Simulation summary

When NbNi₂ (Cmcm, #63) is calculated with PBEsol (remark: without LO-TO splitting), the highest zone-center phonon is 246 cm⁻¹. We ran HSEsol on CoAu₂Zn₅ (I4/mmm, #139) and found that its theoretical band gap is 0.0 eV. When BeGeP₂ (Fdd2, #43) is calculated with MACE-MPA-0 (machine-learned potential), the volume is 18 Å³ per atom. We ran SCAN+rVV10 on Sc6ZrS8 (Fm-3m) and found that its density of states within about 0.4 eV of the Fermi level is 0.515 states/eV per atom. When a (110)-oriented surface of TaNb₄CN₄ (I4mm, #107) (4.4 Å film) is calculated with r2SCAN, the work function is 3.0 eV. We ran r2SCAN on the (100) surface of PuOF (P4/nmm) (3.9 Å film) (remark: doubtful: it includes the strain energy of another functional's geometry) and found that its surface energy is 0.8 J/m². We ran AM05 on a neutral Te-on-Zn antisite in CdZnTe2 (P3m1) (36-atom cell, from the pure elements) (remark: doubtful: it includes the strain energy of another functional's geometry) and found that its formation energy is 2.1 eV. We ran HSE06 on a (100)-oriented surface of CaRuSn (P4/nmm, #129) (6.8 Å film) and found that its density of states within about 0.2 eV of the Fermi level is 0.465 states/eV per atom. When the (101) surface of RhNi4Al5 (P4/mmm) (8.5 Å film) is calculated with PBEsol, the density of states within about 0.2 eV of the Fermi level is 0.488 states/eV per atom. When a substitutional In impurity at the Au site (next to 4 Au and 8 Pd) in TiPd₄Au₃ (C2/m, #12) (1 in 12) is calculated with PBEsol, the substitution energy is -1.2 eV. We ran r2SCAN on a (101̄0)-oriented surface of D019 WIr₃ (14.3 Å film) and found that its mean distance to the nearest neighbour is 2.680 Å, its distance between the film's outermost nuclei is 12.49 Å and its shortest distance between two atoms is 2.640 Å. When a substitutional C impurity at the Ge site (next to 2 Ge and 2 Sn) in Sn₅Ge₅Si₂ (Pm, #6) (1 in 10) is calculated with HSE12s, the density of states within about 0.4 eV of the Fermi level is 0.081 states/eV per atom. We ran r2SCAN on neutral In on the La site in La₃Rh₂CuIn₃ (P31m, #157) (27-atom cell, from the pure elements) and found that its formation energy is 1.6 eV. We ran vdW-DF-cx on brownmillerite-type Sr₂In₂O₅ and found that its theoretical widest gap near the Fermi level is 1.099 eV and its theoretical gap between filled and empty levels is 1.099 eV. We ran HSE06 on IrIn₃ (Cmcm, #63) and found that its theoretical band gap is 0.0 eV. Experimentally, IrIn3 (P42/mnm) has a band gap of 0 eV (metallic, no gap). When a substitutional Sb impurity at the Se site in ordered Mg₀.₅Zn₀.₅Se₀.₅Te₀.₅ (R3m, #160) (1 in 7) is calculated with WC (remark: doubtful: it includes the strain energy of another functional's geometry), the substitution energy is 3.2 eV.